Computed values

## lithium aluminium oxide (LiAlO2) (Fd-3m, cubic)
DFT (r2SCAN) results
volume: 7.9 Å³/atom
expt.: LiAlO2 (P41212): volume = 10.43 Å³/atom (345 K, diffraction)

## AgI2(AsF6) (P2/m, monoclinic)
DFT (PBEsol) results
volume: 21.2 Å³/atom

## WNBr3 (Pmc21)
r2SCAN+rVV10 results
volume: 29.1 Å³/atom

## Sr3Fe2RuO8 (P4/mmm)
DFT (r2SCAN) results
volume: 12.7 Å³/atom

## BaAs2 (Pc, monoclinic)
r2SCAN+rVV10 results
volume: 29.4 Å³/atom
expt.: volume = 28.99 Å³/atom (diffraction)

## Rb2CdI4 (P21/m)
r2SCAN+rVV10 results
volume: 44.6 Å³/atom

## Ba2Sr2Os2O9 (P321, trigonal)
DFT (r2SCAN) results
volume: 14.5 Å³/atom

## FeCr3O6 (R3, rhombohedral)
DFT (r2SCAN) results
volume: 9.8 Å³/atom